- BiTi2Sb3 in Fmm2: HISS volume 21.6 Å^3/atom
- IrRbNaKH6 in F-43m: MS1 volume 14.8 Å^3/atom
- InCo2Mg in Fm-3m: LDA volume 13.3 Å^3/atom
- InPdPtSc in F-43m: MACE-MPA-0 (machine-learned potential) volume 17.9 Å^3/atom
- ScZrRu2 in Fm-3m: AM05 volume 16.3 Å^3/atom
- InNa3I2Cl4 in P-1, (001) plane strained biaxially by +2%: PET-OMAD-S+D3(BJ) (machine-learned potential) volume 28.0 Å^3/atom
- WGaScO6 in P-31c: PET-OMat-S (machine-learned potential) volume 11.3 Å^3/atom
- HfBaP2O8 in P-3m1: HSE06 volume 15.0 Å^3/atom
- beta-gallium(II) sulfide in P63/mmc: r2SCAN+D3(BJ) volume 21.5 Å^3/atom [lab value: volume 21.57 Å³/atom (diffraction)]
- Pd4Cu2InSn in Cmmm: PBEsol volume 15.0 Å^3/atom
- AlCu2 in Cmmm: vdW-DF-C09 volume 12.4 Å^3/atom
- WTa3As4 in C2: r2SCAN+SOC volume 17.0 Å^3/atom
- AlInPSb in P21/m: r2SCAN volume 23.0 Å^3/atom
- rock-salt barium telluride: WC volume 42.1 Å^3/atom [lab value: volume 42.62 Å³/atom (diffraction)]
- NbTa3As4S4 in Pm: r2SCAN+rVV10 volume 17.8 Å^3/atom
- InPt2TiCa in I-4m2: HSE06 volume 20.8 Å^3/atom
- HfPt2Se5Te in P3m1, -2.4% biaxial strain in the (0001) plane: r2SCAN+D3(BJ) volume 23.3 Å^3/atom
- HgTe (mercury telluride) in F-43m, +2% [111] uniaxial strain: PET-OMat-S (machine-learned potential) volume 37.5 Å^3/atom [lab value: unstrained HgTe (F-43m): volume 33.50 Å³/atom (diffraction)]
- TiZr2Mg3N6 in C2/m: HSE06 volume 10.8 Å^3/atom
- RhBa4AsBrCl in P2/m, +2% [010] uniaxial strain: r2SCAN volume 36.3 Å^3/atom
- γ-cesium lead iodide, -1.6% [100] uniaxial strain: r2SCAN volume 46.4 Å^3/atom [lab value: unstrained CsPbI3 (Pnma): volume 44.51 Å³/atom (295 K, diffraction)]
- NaLiSeO4 in I-4: LDA (remark: doubtful: it relaxed to a cell whose proportions differ from the given one's by over 8%) volume 14.0 Å^3/atom
- AlGaPd2Cd4 in P-6m2: PBEsol volume 18.0 Å^3/atom
- Sn3PtBa in I4mm: MACE-MPA-0 (machine-learned potential) volume 28.0 Å^3/atom
- In2Cu in R-3m: PET-MAD-S 1.6 (machine-learned potential) volume 20.6 Å^3/atom
- SnZn2SiAs2P2 in P1: PBEsol volume 21.7 Å^3/atom
- Ti6InBi in P-6m2: MS-PBEl volume 18.3 Å^3/atom
- Al3WTa2 in R-3m: HSE06 volume 16.0 Å^3/atom
- ordered Zr0.5Ti0.5Au4 in P4/m: BEEF-vdW volume 18.4 Å^3/atom
- Pb3SnSe4 in C2/m: PBEsol volume 27.8 Å^3/atom
- ordered Cd0.2Hg0.8Se in I-4: HISS+SOC volume 28.5 Å^3/atom
- Lu3MgC in Pm-3m: vdW-DF-cx volume 22.1 Å^3/atom